DFT results

At the vdW-DF-cx level, Zn4HfGeSi2N8 (P1) shows a mean atomic volume of 11.4 Å3/atom.
At the LDA level, PbCdS₂ (P4/mmm, No. 123) (pressure: 4 GPa) shows a mean atomic volume of 21.2 Å3/atom.
At the rev-vdW-DF2 level, SnAl₂CdO₆ (P-3m1, No. 164) ((0001) in-plane biaxial strain of -1.5%) shows a mean atomic volume of 11.8 Å3/atom.
According to PET-OMAD-S (machine-learned potential), AlH₃ (R-3c, No. 167) (uniaxial [0001] strain of -1%) has a mean atomic volume of 8.0 Å3/atom. Experimentally, unstrained AlH3 (Pnnm) has a volume of 9.52 Å³/atom (293 K, diffraction).
According to PET-OMAD-S (machine-learned potential), RuMgP₂ (R3m, No. 160) (pressure: 1 GPa) has a mean atomic volume of 19.9 Å3/atom.
According to LDA, AlGaScN₃ (I4mm, No. 107) ((001) in-plane biaxial strain of -3%) has a mean atomic volume of 9.2 Å3/atom.
According to SevenNet-0 (machine-learned potential), BiTiCa₂O₆ (Fm-3m, No. 225) has a mean atomic volume of 14.0 Å3/atom.
At the GGA-PBE level, Hg₂AsI (P3m1, No. 156) shows a mean atomic volume of 36.6 Å3/atom.
According to PET-MAD-S 1.6 (machine-learned potential), zinc-blende Si₀.₅Ge₀.₅ (F-43m, No. 216) has a mean atomic volume of 21.4 Å3/atom.
At the GGA-PBE level, 4H-Ge (P6₃/mmc, No. 194) shows a mean atomic volume of 23.9 Å3/atom. As measured, Ge (Fd-3m) has a volume of 22.64 Å³/atom (298 K, diffraction).
According to GGA-PBE, Co₃Mn₃AsSbP (P-6, No. 174) (pressure: 7.5 GPa) has a mean atomic volume of 12.6 Å3/atom.
According to EAM (force field), Co3Pt3Al2 (Fmmm) (remark: doubtful: it relaxed to a cell whose proportions differ from the given one's by over 8%) has a mean atomic volume of 13.5 Å3/atom.
At the GGA-PBE level, Fe₂ScP₂ (P4/nmm, No. 129) shows a mean atomic volume of 13.1 Å3/atom.
According to LDA, Zn₃Cu₃OS₅ (P3m1, No. 156) (pressure: 3 GPa) has a mean atomic volume of 15.4 Å3/atom.
According to PET-OMat-S (machine-learned potential), Sn₅SiGe₆ (P3m1, No. 156) ((11-20) in-plane biaxial strain of +1%) has a mean atomic volume of 29.1 Å3/atom.
According to GGA-PBEsol, PtPd₂Fe (Pmmm, No. 47) (uniaxial [010] strain of -0.8%) has a mean atomic volume of 14.1 Å3/atom.